We ran HSE06, as a correction to r²SCAN on a (010) slab of Ta2HfZnO8 [C2/c, no. 15] (against: SiC) and found that its HSE06 depth of the valence band maximum below the vacuum level is 8.41 eV and its electron affinity (EA) from the HSE06 hybrid functional is 2.72 eV.

We ran HSE06 on ThCaN2 [I4_1/amd, no. 141] and found that its theoretical VBM–CBM gap is 1.9 eV.

When a (01-15) slab of Y3CsTe4 [R-3m, no. 166] is calculated with r²SCAN+rVV10, the vacuum work function is 2.6 eV.

When Cr3B7O13Br [F-43c, no. 219] is calculated with r²SCAN+U, the E_form is -2.5 eV per atom.

We ran r²SCAN on BaBe2P2O8 [P-3, no. 147] and found that its volume per atom is 13 Å³ per atom.

We ran r²SCAN on garnet-type Ga3Sc2Dy3O12 and found that its modulus of rigidity (G) is 83 GPa and its E is 214 GPa.

We ran r²SCAN on a (11-1) slab of SnRu2Sm2 [C2/c, no. 15] (remark: on (11−1), with the saddle 0.51 eV below the gas) and found that its E_a(N2(g) dissociative adsorption, r2SCAN) is 0.00 eV.

We ran the study of doping limits (r²SCAN, against HSE06's band edges) on Zn31PbS32 [P-43m, no. 215] and found that its p-type doping limit relative to the valence band maximum is -0.47 eV and its n-type Fermi-level pinning position below the conduction band edge is 1.13 eV.

When a (010) slab of PdCs2Sb2 [Cmcm, no. 63] is calculated with HSE06, as a correction to r²SCAN+rVV10, the HSE06 depth of the valence band maximum below the vacuum level is 2.64 eV and the electron affinity (EA) from the HSE06 hybrid functional is 1.39 eV.

When a (100) slab of ZnBiO2Cl [P2_1/m, no. 11] is calculated with r²SCAN+rVV10, the valence band maximum below the vacuum level is 7.2 eV.

We ran r²SCAN+rVV10 on a (001) slab of SnHfSe3 [Pnma, no. 62] and found that its valence band maximum below the vacuum level is 5.4 eV.

When Zn2BeSi3As6 [Fdd2, no. 43] is calculated with r²SCAN, the compression modulus is 79 GPa.

When Mo3Zr2C5 [Cmcm, no. 63] is calculated with r²SCAN, the magnetic moment is 0.0 Bohr magnetons per atom.

We ran r²SCAN+rVV10 on Zn2HgTe3 [Imm2, no. 44] and found that its theoretical VBM–CBM gap is 0.9 eV.

We ran r²SCAN on the (210) surface of BaGe2 [Pnma] and found that its surface energy γ is 0.5 J m⁻².

When Ta15RuBa8O48 [P312, no. 149] is calculated with r²SCAN, the modulus of rigidity (G) is 39 GPa and the E is 103 GPa.

When Sc4C3 [I-43d] is calculated with HSE06, the theoretical smallest valence-to-conduction band separation at the same k-point is 1.01 eV.

When HfSrSiO5 [C2/c, no. 15] is calculated with an estimate of Ce³⁺'s light (r²SCAN+U ΔSCF and a learned potential's force constants, scaled to measurement), the est. Ce(III) 5d-to-4f transition energy in emission is 3.39 eV.

We ran HSE06 on gallium antimonate [Pnc2, no. 30] and found that its theoretical smallest valence-to-conduction band separation at the same k-point is 3.30 eV and its theoretical electronic band gap E_g with SOC included is 3.30 eV.

We ran r²SCAN on a (001) slab of NbTa15CuAg15O48 [P1, no. 1] (remark: may be polar) and found that its surface energy γ is 1.1 J m⁻².

We ran r²SCAN on Al [I-43m] and found that its E_form is 0.1 eV per atom.

We ran r²SCAN on AlCoFe4 [P4/mmm, no. 123] and found that its largest atomic magnetic moment is 2.91 μB, its magnetisation μ_0M is 1.97 T, its magnitude of the spin polarisation of the Fermi-level density of states is 47 % and its energy gain of the FM state over the most stable alternative spin configuration is 5 meV per magnetic atom.

We ran r²SCAN on the (001) surface of K2TaNbO6 [P4mm] and found that its surface energy γ is 0.8 J m⁻².

When Ta6B4C5 [C2/m, no. 12] is calculated with PBEsol, the crystallographic density D_x is 13.14 g cm⁻³, the decomposition energy ΔE_d (compound minus competing phases) is 102 meV atom⁻¹ and the density of states at the Fermi level is 0.24 per eV per atom.

We ran RPBE on a (110) slab of CuNiLiSi [F-43m, no. 216] and found that its H adsorption energy (RPBE) is -0.41 eV.

When CdMgSiS4 [I-4, no. 82] is calculated with r²SCAN+rVV10, the compression modulus is 39 GPa.

We ran r²SCAN+rVV10 on Al2ScAsTe3 [P3m1, no. 156] and found that its magnetic moment is 0.0 Bohr magnetons per atom.

We ran r²SCAN on NdRuSiH [P4/nmm] (remark: 4f moments left out) and found that its magnetic moment is 0.0 Bohr magnetons per atom.

We ran r²SCAN+U on manganotapiolite (manganese tantalate) and found that its largest atomic magnetic moment is 4.20 μB, its magnetisation μ_0M is 0.00 T and its energy gain of the FM state over the most stable alternative spin configuration is -5 meV per magnetic atom.

We ran r²SCAN on Al2BeCuGeAs3S2 [C222, no. 21] and found that its magnetic moment is 0.0 Bohr magnetons per atom.

We ran r²SCAN on GdLaSiO5 [P2_1/c, no. 14] and found that its crystallographic density D_x is 6.09 g cm⁻³, its decomposition energy ΔE_d (compound minus competing phases) is -8 meV atom⁻¹ and its E_coh is 6.95 eV per atom.

We ran LDA on Ga2Cr4VGe2C3 [R3m, no. 160] and found that its crystallographic density D_x is 7.09 g cm⁻³, its decomposition energy ΔE_d (compound minus competing phases) is 18 meV atom⁻¹ and its density of states at the Fermi level is 0.57 per eV per atom.